Calculated properties

* tetragonal YPd$_{6}$Si (space group P4/mmm): MACE-MPA-0 (machine-learned potential) (remark: without LO-TO splitting) highest-frequency Γ mode without LO–TO splitting 222 cm⁻¹
* trigonal SrZrP$_{2}$O$_{8}$ (space group P$\bar{3}$): r2SCAN meta-GGA (remark: without LO-TO splitting) highest-frequency Γ mode without LO–TO splitting 1198 cm⁻¹
* orthorhombic Si$_{3}$C (space group Imm2), on the lattice of Ge3C: DFT (PBEsol) (remark: without LO-TO splitting) highest-frequency Γ mode without LO–TO splitting 570 cm⁻¹
* NbTe2 (space group R3m): rVV10 (remark: without LO-TO splitting) highest-frequency Γ mode without LO–TO splitting 224 cm⁻¹; vs expt.: NbTe2 (monoclinic distorted 1T, C2/m): highest zone-centre phonon = 254.1 cm⁻¹ (Raman spectroscopy)
* tetragonal Mg$_{2}$ScZrAu$_{2}$Cu$_{2}$ (space group P$\bar{4}$m2): PET-OMat-S (machine-learned potential) (remark: without LO-TO splitting) highest-frequency Γ mode without LO–TO splitting 257 cm⁻¹
* tetragonal V$_{2}$Sn (space group I4/mmm), +2% biaxial strain in the (100) plane, other dimensions held: PET-OMat-S (machine-learned potential) (remark: without LO-TO splitting) highest-frequency Γ mode without LO–TO splitting 270 cm⁻¹
* trigonal Sc$_{6}$O (space group P$\bar{3}$1m): r2SCAN meta-GGA (remark: without LO-TO splitting) highest-frequency Γ mode without LO–TO splitting 358 cm⁻¹
* AlInO6W (space group #149), under biaxial strain of +2% in the (10-10) plane, other dimensions fixed: r2SCAN meta-GGA (remark: without LO-TO splitting) highest-frequency Γ mode without LO–TO splitting 806 cm⁻¹
* trigonal GaAl$_{5}$NAs$_{5}$ (space group P3m1): HSE06 hybrid DFT (remark: without LO-TO splitting) highest-frequency Γ mode without LO–TO splitting 737 cm⁻¹
* trigonal HgMn$_{3}$Se$_{3}$Te (space group P3m1): HSE06 hybrid DFT (remark: not the ground state; without LO-TO splitting) highest-frequency Γ mode without LO–TO splitting 217 cm⁻¹
* monoclinic YLuTa$_{2}$O$_{8}$ (space group C2): r²SCAN+D3(BJ) (remark: without LO-TO splitting) highest-frequency Γ mode without LO–TO splitting 827 cm⁻¹
* monoclinic V$_{2}$Al$_{3}$ (space group C2/m), -1% uniaxial strain along [001]: DFT (PBEsol) (remark: without LO-TO splitting) highest-frequency Γ mode without LO–TO splitting 374 cm⁻¹
* Cd3Mg2S3Se2 (space group R3m): PET-OMat-S (machine-learned potential) (remark: without LO-TO splitting) highest-frequency Γ mode without LO–TO splitting 364 cm⁻¹
* rhombohedral Cd$_{5}$S$_{4}$Se (space group R3m): B3LYP (remark: without LO-TO splitting) highest-frequency Γ mode without LO–TO splitting 283 cm⁻¹
* cubic VCr$_{2}$ (space group Fd$\bar{3}$m): HISS (remark: without LO-TO splitting) highest-frequency Γ mode without LO–TO splitting 478 cm⁻¹
* orthorhombic MgZr$_{3}$N (space group Pmmm): HSE06 hybrid DFT (remark: without LO-TO splitting) highest-frequency Γ mode without LO–TO splitting 588 cm⁻¹
* tetragonal Zn$_{3}$S$_{2}$Te (space group I$\bar{4}$m2), -0.5% uniaxial strain along [001]: DFT (PBEsol) (remark: without LO-TO splitting) highest-frequency Γ mode without LO–TO splitting 303 cm⁻¹
* hexagonal Ti$_{2}$PdAgAl$_{2}$ (space group P$\bar{6}$m2): DFT (PBEsol) (remark: without LO-TO splitting) highest-frequency Γ mode without LO–TO splitting 315 cm⁻¹
* orthorhombic Sn$_{3}$Si$_{2}$ (space group Imm2): SevenNet-l3i5 (machine-learned potential) (remark: without LO-TO splitting) highest-frequency Γ mode without LO–TO splitting 403 cm⁻¹
* orthorhombic HfPt$_{2}$ (space group Cmcm): DFT (PBEsol) (remark: without LO-TO splitting) highest-frequency Γ mode without LO–TO splitting 162 cm⁻¹
* BaRu2GeAs (space group I4mm): HSE06 hybrid DFT (remark: without LO-TO splitting) highest-frequency Γ mode without LO–TO splitting 291 cm⁻¹
* hexagonal RbKHgP (space group P6$_{3}$mc): r2SCAN meta-GGA (remark: without LO-TO splitting) highest-frequency Γ mode without LO–TO splitting 142 cm⁻¹
* orthorhombic HfPd$_{3}$Au$_{2}$ (space group Cmmm): SevenNet-l3i5 (machine-learned potential) (remark: without LO-TO splitting) highest-frequency Γ mode without LO–TO splitting 158 cm⁻¹
* Mg2Al2S3Te2 (space group P-3m1), -2.4% biaxial strain in the (0001) plane: MACE-MPA-0+D3(BJ) (machine-learned potential) (remark: without LO-TO splitting) highest-frequency Γ mode without LO–TO splitting 564 cm⁻¹
* L12 CrPd$_{3}$: HSE06 hybrid DFT (remark: not the ground state; without LO-TO splitting) highest-frequency Γ mode without LO–TO splitting 205 cm⁻¹
* orthorhombic CaLaCu (space group Cmcm): r2SCAN meta-GGA (remark: without LO-TO splitting) highest-frequency Γ mode without LO–TO splitting 159 cm⁻¹
* cubic Ti$_{6}$MoSn (space group Pm$\bar{3}$): PET-MAD-S 1.6 (machine-learned potential) (remark: without LO-TO splitting) highest-frequency Γ mode without LO–TO splitting 294 cm⁻¹
* trigonal HfMoS$_{3}$Te (space group P3m1), -0.8% biaxial strain in the (0001) plane: rVV10 (remark: without LO-TO splitting) highest-frequency Γ mode without LO–TO splitting 372 cm⁻¹
* orthorhombic Ga$_{3}$InNAs$_{3}$ (space group Amm2): GFN1-xTB (tight binding) (remark: without LO-TO splitting) highest-frequency Γ mode without LO–TO splitting 297 cm⁻¹
* rhombohedral In$_{4}$GaAs$_{3}$Sb$_{2}$ (space group R3m), at 1.5 GPa: DFT (PBEsol) (remark: without LO-TO splitting) highest-frequency Γ mode without LO–TO splitting 223 cm⁻¹
* hcp Ag, +4.5% shear strain between [0001] and [11-20]: HSE12s (remark: without LO-TO splitting) highest-frequency Γ mode without LO–TO splitting 160 cm⁻¹
* tetragonal Ga$_{4}$As$_{2}$BiP (space group I$\bar{4}$), +1.6% biaxial strain in the (110) plane: vdW-DF2 (remark: without LO-TO splitting) highest-frequency Γ mode without LO–TO splitting 267 cm⁻¹